Simulation summary

crystal & symmetry & case & functional & atomic volume [Å³/atom] & expt. \\
\hline
Nb2O7Sr2 & #12 & - & r2SCAN-L & 17.9 & Nb2O7Sr2 (Cmc21): volume = 13.58 Å³/atom (diffraction) \\
AlMoTiW & #99 & - & BEEF-vdW & 15.9 & - \\
CNV2Zr2 & #10 & - & SevenNet-0 (machine-learned potential) & 14.0 & - \\
BiRbSeTe & #160 & - & r2SCAN & 35.6 & - \\
C2Ti2V & #166 & - & PET-OMat-S (machine-learned potential) & 11.5 & - \\
K2PbS2O8 & R-3m & - & LDA & 13.0 & volume = 14.00 Å³/atom (diffraction) \\
O2Ti-B & - & +0.5% uniaxial strain along [001] & PBEsol & 11.8 & unstrained O2Ti (P42/mnm): volume = 10.38 Å³/atom (diffraction) \\
S6TeZn7 & #44 & - & PBEsol & 20.3 & - \\